First-principles data

CdZnIn4O8 (R3m) (+1.6% biaxial strain in the (0001) plane, other dimensions held) was studied in HSE06 (remark: without LO-TO splitting), where its highest phonon wavenumber at q = 0 (without LO–TO splitting) equals 615 cm⁻¹.

Within PBEsol, Au<sub>10</sub>WMo (C2/m, #12) is found to have a K<sub>0</sub> of 182 GPa.

W3Fe (Fm-3m) was studied in PBEsol (remark: not the ground state), where its K<sub>0</sub> equals 286 GPa.

Within HSE06, InAlSc<sub>2</sub> (Fm-3m, #225) is found to have a computed band gap of 0.00 eV.

Within r²SCAN, Al<sub>3</sub>NiPt<sub>2</sub> (R3m, #160) is found to have an average volume per atom of 16.4 Å³/atom.

Within PET-OMat-S+D3(BJ) (machine-learned potential), InBa<sub>3</sub>N<sub>3</sub> (P6<sub>3</sub>/m, #176) is found to have a lowest ω<sub>opt</sub>(Γ) (< 0 if imaginary) of 65.93 cm⁻¹, a mean κ<sub>lat</sub> (T = 300 K) of 2.129 W/m·K, a lattice thermal conductivity κ<sub>⊥</sub> (normal to c) at 300 K of 1.841 W/m·K, a κ<sub>ph</sub> ∥ c at 300 K of 2.704 W/m·K and a lattice thermal conductivity (κ<sub>xx</sub> + κ<sub>yy</sub> + κ<sub>zz</sub>)/3 at 300 K with one isotope per element of 2.132 W/m·K.

Within r2SCAN+D4, AlB2P2As (I-4m2) is found to have a direction-averaged hole mass m<sub>h</sub> (harmonic mean) of 0.286 m0.

In the lab, Pt (Fm-3m) shows a plasma energy of 5.15 eV (Drude fit by eye to infrared optical constants). Within OFR2, fcc Pt is found to have a N(E) within ~0.2 eV of E<sub>F</sub> of 1.786 states/eV per atom, an average v<sub>F</sub> of 4.304 10⁵ m/s, a directionally averaged bare plasma frequency of 8.804 eV and an orientationally averaged ρλ figure of merit of 3.517 10⁻¹⁶ Ω m².

Within r²SCAN, Zr<sub>2</sub>CO (R-3m, #166) (-0.5% uniaxial strain along [0001]) is found to have a computed band gap of 0.00 eV.

MgLu2HfO6 (R-3) was studied in PBEsol, where its formation energy from the elements equals -3.32 eV per atom.

Pb<sub>4</sub>Se<sub>3</sub>S (Cm, #8) (on the lattice of Sn4Se3S) was studied in r2SCANh, where its computed band gap equals 1.46 eV.

Within mTASK, O (P4<sub>2</sub>/mnm, #136) (at 3 GPa) is found to have a magnetic moment of 1.00 Bohr magnetons per atom.

Within SCAN+rVV10, GaAlN<sub>2</sub> (Pmn2<sub>1</sub>, #31) is found to have an average volume per atom of 10.8 Å³/atom.

Sn<sub>2</sub>Pb<sub>3</sub>Se<sub>4</sub>Te (R3m, #160) (+4.5% shear strain between [0001] and [1-100]) was studied in HISS, where its computed direct gap E<sub>g</sub>,dir equals 0.580 eV.

Within HSE06, CrHfN (P4/nmm, #129) is found to have a formation energy from the elements of -0.81 eV per atom.

GaAl3PSb3 (Pm) was studied in PBEsol, where its Voigt–Reuss–Hill shear modulus equals 32.55 GPa, its Young's modulus (Voigt–Reuss–Hill average) equals 82.54 GPa, its Poisson's ratio ν<sub>H</sub> in the Hill approximation equals 0.268, its Vickers hardness H<sub>V</sub> from an empirical formula equals 4.914 GPa and its polycrystalline longitudinal elastic wave velocity v<sub>l</sub> equals 4.913 km/s.

K<sub>3</sub>Cs<sub>5</sub>S<sub>2</sub>Se<sub>2</sub> (Cm, #8) (+1.2% uniaxial strain along [100]) was studied in DD-RSH-CAM, where its computed band gap equals 3.99 eV.

Within PET-MAD-S 1.6 (machine-learned potential), YZrSb (P4/nmm) is found to have a formation energy from the elements of -0.97 eV per atom.

KLi2As (Pmmn) was studied in HSE06, where its formation energy from the elements equals -0.68 eV per atom.

Within BEEF-vdW, Zr<sub>3</sub>CN<sub>2</sub> (Immm, #71) is found to have an average volume per atom of 12.5 Å³/atom.

Within r²SCAN, VMn<sub>2</sub>CrTa<sub>2</sub> (C2/m, #12) (remark: doubtful) is found to have a N(E) within ~0.2 eV of E<sub>F</sub> of 0.801 states/eV per atom, an electron spin polarization in an energy window around E<sub>F</sub> of 37.20 % and a maximum site-projected spin moment of 2.110 Bohr magnetons.

Sn2O3 (C2/m) (+2% biaxial strain in the (001) plane) was studied in rVV10, where its lowest ω<sub>opt</sub>(Γ) (< 0 if imaginary) equals 58.07 cm⁻¹.

Within PET-MAD-S 1.6 (machine-learned potential), AgLuF<sub>4</sub> (P4/mmm, #123) is found to have a lowest ω<sub>opt</sub>(Γ) (< 0 if imaginary) of 92.67 cm⁻¹.

AuGaSe2 (R-3m) (on the lattice of AuAlSe2) was studied in optB88-vdW, where its N(E) within ~0.2 eV of E<sub>F</sub> equals 0.070 states/eV per atom.

Within r²SCAN, Bi<sub>2</sub>YLa (R-3m, #166) is found to have a lattice parameter along the a axis of 4.596 Å, a cell parameter along the c axis of 22.44 Å, a ρ<sub>calc</sub> of 7.834 g/cm3, a mean nearest-neighbour distance of 3.220 Å, a shortest La–neighbor distance in the first coordination shell of 3.302 Å and a largest La–ligand distance in the first coordination shell of 3.302 Å.

Within r²SCAN, Sr2RuGaN (P4/mmm) is found to have an average volume per atom of 22.0 Å³/atom.

PtLa (Cmcm, #63) was studied in r²SCAN, where its N(E) within ~0.2 eV of E<sub>F</sub> equals 0.727 states/eV per atom, its average v<sub>F</sub> equals 5.462 10⁵ m/s, its directionally averaged bare plasma frequency equals 5.308 eV and its orientationally averaged ρλ figure of merit equals 11.17 10⁻¹⁶ Ω m².

Ir<sub>7</sub>Ru (Fm-3m, #225) was studied in r²SCAN, where its average volume per atom equals 14.1 Å³/atom.

AlGaAs2O8 (I-4m2) was studied in r²SCAN (remark: doubtful: two programs disagree under PBEsol), where its birefringence (n<sub>e</sub> − n<sub>o</sub>) equals 0.154.

TiHfSe<sub>2</sub>Te<sub>2</sub> (P-3m1, #164) (+0.5% uniaxial strain along [11-20]) was studied in r2SCAN+D3(BJ), where its computed band gap equals 0.00 eV.

Within N12-SX, Mg<sub>2</sub>PAt (I-42d, #122) is found to have a computed direct gap E<sub>g</sub>,dir of 2.602 eV.

AuCaSb (P6<sub>3</sub>mc, #186) was studied in r²SCAN (remark: without LO-TO splitting), where its highest phonon wavenumber at q = 0 (without LO–TO splitting) equals 211 cm⁻¹.